Cu3Au-type Ni<sub>3</sub>Mn; MEAM (force field); shear modulus (Hill average): 71.22 GPa; Young's modulus (Hill average): 188.2 GPa; elastic constant C11: 238.4 GPa; elastic constant C12: 143.4 GPa; elastic constant C44: 93.45 GPa; Poisson's ratio (Hill average): 0.321
K2TaNbO6 (P4/mmm); DFT (PBEsol) (remark: doubtful); hole mass (harmonic mean over directions): 1.454 m_e
TiNbSn<sub>2</sub>O<sub>6</sub> (I4mm, no. 107), +3% biaxial strain parallel to (001); DFT (PBEsol); volume: 13.0 Å³/atom
Bi<sub>2</sub>Na (Fd-3m, no. 227); PBEsol+D3(BJ); bulk modulus: 42 GPa
Tl<sub>2</sub>GaIn<sub>2</sub>Sb<sub>5</sub> (Imm2, no. 44); LAK (remark: doubtful); density of states within about 0.2 eV of the Fermi level: 0.020 states/eV per atom
cubic CsSnBr3 (Pm-3m), +1% biaxial strain in the (110) plane, other dimensions held; DFT (LDA) (remark: doubtful: the result may have an error that comes from the set-up or the analysis); electron effective mass: 0.09 m_e
SbAs<sub>7</sub> (Pm, no. 6), +1% biaxial strain parallel to (100); PBE+D3(BJ); lattice constant a: 6.632 Å; lattice constant b: 3.890 Å; lattice constant c: 7.272 Å; density: 6.032 g/cm³; mean distance to the nearest neighbour: 2.556 Å; shortest distance from Sb to its first shell of neighbours: 2.694 Å
orthorhombic tridymite (silica) (C222<sub>1</sub>, no. 20), +2% biaxial strain parallel to (001); MACE-MPA-0 (machine-learned potential); volume: 16.4 Å³/atom [lab value: unstrained SiO2 (C2221): volume = 15.08 Å³/atom (diffraction)]
WMo3S8 (Imm2), +1.6% biaxial strain in the (010) plane, other dimensions held; PBE+D3(BJ); hole mass (harmonic mean over directions): 0.653 m_e; energy relative to the unstrained cell: 7.370 meV/atom; mean in-plane stress, positive in tension: 4.375 GPa
MoTaS<sub>3</sub>Se (P3m1, no. 156), +1% biaxial strain parallel to (0001); PBE+D3(BJ); strain normal to the (0001) plane: -0.289 %
MgNi2O4 (I41/amd); PBE+U; magnetic moment: 0.29 μB/atom
D022 Al<sub>3</sub>Mo; DFT (r2SCAN) (remark: without LO-TO splitting); highest zone-center phonon: 389 cm-1
GaAl2N3 (P-3m1), -1.2% biaxial strain in the (0001) plane; SevenNet-l3i5 (machine-learned potential); volume: 8.7 Å³/atom
SnZrSr<sub>2</sub>O<sub>6</sub> (P4/mmm, no. 123); DFT (PBE) (remark: doubtful); hole mass (harmonic mean over directions): 1.335 m_e
TaNbN2 (P-6m2), P-6m2 order with 62% unlike pairs; DFT (PBEsol); density of states within about 0.4 eV of the Fermi level: 0.093 states/eV per atom; energy relative to the P-6m2 order with 25% unlike pairs: 0.382 meV/atom
GeSiN<sub>2</sub>O (P2<sub>1</sub>, no. 4), +2% biaxial strain parallel to (100); PBE0@PBE; calculated band gap: 5.62 eV
Al<sub>4</sub>ZnMgO<sub>8</sub> (F-43m, no. 216), biaxially strained by +3.6% in the (001) plane, cell otherwise fixed; DFT (PBE); energy relative to the unstrained cell: 29.03 meV/atom; mean in-plane stress, positive in tension: 12.58 GPa
NbVSe<sub>4</sub> (P-6m2, no. 187); rSCAN; calculated band gap: 0.00 eV
ordered Mg<sub>0.5</sub>Zn<sub>0.5</sub> (Pm-3m, no. 221); DFT (PBE); volume: 18.0 Å³/atom
MoTiC<sub>2</sub> (R-3m, no. 166); WC; calculated band gap: 0.00 eV
HgCdSTe (Pmm2, no. 25), +0.5% biaxial strain parallel to (001); MS2; calculated band gap: 0.00 eV
AlBiN<sub>2</sub> (R-3m, no. 166), 12 GPa; DFT (PBEsol); volume: 11.6 Å³/atom
YGaO3 (R-3c); DFT (PBE) (remark: without LO-TO splitting); highest zone-center phonon: 671 cm-1
chromium gallium carbide MAX phase, [1-100] axis strained uniaxially by +1.5%; DFT (PBEsol); volume: 10.9 Å³/atom